When monoclinic In2Al4P3As3 (space group Cm, no. 8) is calculated with HSE06@PBE, the theoretical widest DOS gap near the Fermi level E_F is 2.129 eV and the theoretical ε(lowest unoccupied) − ε(highest occupied) is 2.129 eV.

We ran LDA on Sr substituting for La in LaPd2Sb2 (space group P4/nmm) (1 in 6) and found that its substitution energy is 0.5 eV.

When the (11-20) surface of HfSiC2 (space group R3m) (9.9 Å film) is calculated with SevenNet-l3i5 (machine-learned potential) (remark: doubtful: the cell, or its vacuum, may be too small for this result), the surface energy σ is 1.0 J/m2.

When a two-dimensional crystal of monoclinic BiTaSe4 (space group Cm, no. 8) (2 layers) is calculated with PBE+D3(BJ), the cleaving energy is 0.4 J/m2.

When an As dopant on a P site in tetragonal GaP (space group I-4m2, no. 119) (under +2.4% of biaxial strain in the (001) plane, 1 in 16) is calculated with PET-OMat-S (machine-learned potential), the substitution energy is 0.2 eV.

We ran PBE on a Hf dopant on a La site in rock-salt LaTe (1 in 16) and found that its D(E) averaged from about 0.4 eV below to about 0.4 eV above E_F is 0.767 states/eV per atom.

We ran PBEsol on the (0001) face of low quartz (SiO2) (11.0 Å film) and found that its E_vac − E_CBM is 4.7 eV. As measured, SiO2 (amorphous) has an electron affinity of 0.9 eV (298 K).

When orthorhombic GaIn3Sb4 (space group Pmm2, no. 25) is calculated with PBEsol, the V/N is 33 A^3/atom.

We ran PBEsol on a Sn dopant on an In site in rhombohedral InAs (space group R-3m, no. 166) (under +0.8% of biaxial strain in the (111) plane, 6.25% Sn) and found that its D(E) averaged from about 0.4 eV below to about 0.4 eV above E_F is 0.534 states/eV per atom.

When the (11-20) surface of HgZnSe2 (space group P3m1) (8.3 Å film) is calculated with revPBE, the VBM depth below vacuum is 5.5 eV.

When monoclinic Sn3GeSSe7 (space group Pm, no. 6) is calculated with SevenNet-0+D3(BJ) (machine-learned potential), the formation energy from the elements is -0.4 eV/atom.

We ran EAM (force field) on orthorhombic TiAg3 (space group Imm2, no. 44) and found that its V/N is 17 A^3/atom.

We ran PBEsol on the (11-20) surface of HfZrCO (space group R3m) (8.1 Å film) and found that its D(E) averaged from about 0.2 eV below to about 0.2 eV above E_F is 0.522 states/eV per atom.

When rhombohedral CsRbH2(11-20) (space group R-3m, no. 166) (6.6 Å film) is calculated with WC, the VBM depth below vacuum is 2.9 eV.

When a (010) surface slab of TiPtSi2 (about 11 Å thick (on the ordered crystal's own axes), with Al for the outermost Si) is calculated with PBEsol, the theoretical E_gap is 0.0 eV.

When the (100) surface of Ti2SiGe (space group C2/m) (8.7 Å film) is calculated with PBEsol, the work function is 3.8 eV.

We ran PBEsol on a neutral Al interstitial in AlGaPAs (space group Pmm2) (32-atom cell) and found that its largest displacement magnitude among host-lattice atoms is 0.335 Å.

When a two-dimensional crystal of monoclinic BiSb3SeTe5 (space group Cm, no. 8) (1 layer) is calculated with PBE+D3(BJ), the average distance from each atom to its closest neighbor is 2.999 Å, the distance between the outermost atomic planes is 7.432 Å, the a-axis lattice constant is 4.225 Å and the b is 7.320 Å.

We ran PBEsol+D3(BJ) on cubic Ag6SbAsO8 (space group P23, no. 195) and found that its theoretical E_gap is 0.0 eV.

When the (11-20) face of greenockite (CdS) (8.3 Å film) is calculated with PBE0@PBE, the E_vac − E_CBM is 3.6 eV. Experimentally, CdS (P63mc) has an electron affinity of 4.8 eV (single crystal, photoemission).

We ran PBE on Ti12AlIn3N4 (space group Im-3m) and found that its formation energy from the elements is -0.9 eV/atom.

We ran PET-OMat-S (machine-learned potential) on a Br dopant on a S site in orthorhombic Ti2SeS (space group Pmm2, no. 25) (under +1.2% of biaxial strain in the (010) plane ({11-20} on the underlying hexagonal axes), 1 in 8) and found that its substitution energy is 2.3 eV.

When HfZrBr4Cl4 (space group P2) is calculated with LDA (remark: doubtful), the electron effective mass is 3.76 m0.

When trigonal GeSi7C4 (space group P3m1, no. 156) is calculated with optB88-vdW, the D(E) averaged from about 0.4 eV below to about 0.4 eV above E_F is 0.190 states/eV per atom.

When MnP-type PdSi(1 0 0) (11.1 Å film) is calculated with optB88-vdW, the D(E) averaged from about 0.2 eV below to about 0.2 eV above E_F is 0.425 states/eV per atom.

When a Bi dopant on a Ta site in orthorhombic TiTaO4 (space group Cmmm, no. 65) (under -1% of biaxial strain in the (100) plane ({110} on the underlying tetragonal axes), 1 in 4) is calculated with PBEsol (remark: doubtful), the substitution energy is 4.8 eV.

When monoclinic MgVAsO6 (space group Cm, no. 8) is calculated with SCAN (remark: doubtful: it includes the strain energy of another functional's geometry), the formation energy from the elements is -2.2 eV/atom.

We ran PBEsol on C49 TiSi2(0 0 1) (space group Cmcm, no. 63) (5.4 Å film) and found that its work function is 4.5 eV. Experimentally, TiSi2 (Fddd) has a work function of 3.95 eV.

When orthorhombic GaAl2N3 (space group Cmc21, no. 36) is calculated with HSE06@PBE, the theoretical widest DOS gap near the Fermi level E_F is 4.692 eV and the theoretical ε(lowest unoccupied) − ε(highest occupied) is 4.692 eV. As measured, GaAl2N3 (alloy, P63mc) has a band gap of 4.87 eV (film, optical transmittance and reflectance).

When monoclinic BaPbSO5 (space group Cm, no. 8) is calculated with PW91, the V/N is 18 A^3/atom.

We ran PBE on K2InAl (space group I-4m2) and found that its D(E) averaged from about 0.4 eV below to about 0.4 eV above E_F is 0.144 states/eV per atom.

When a two-dimensional crystal of TiSSe is calculated with PBE (remark: doubtful), the work function is 5.4 eV.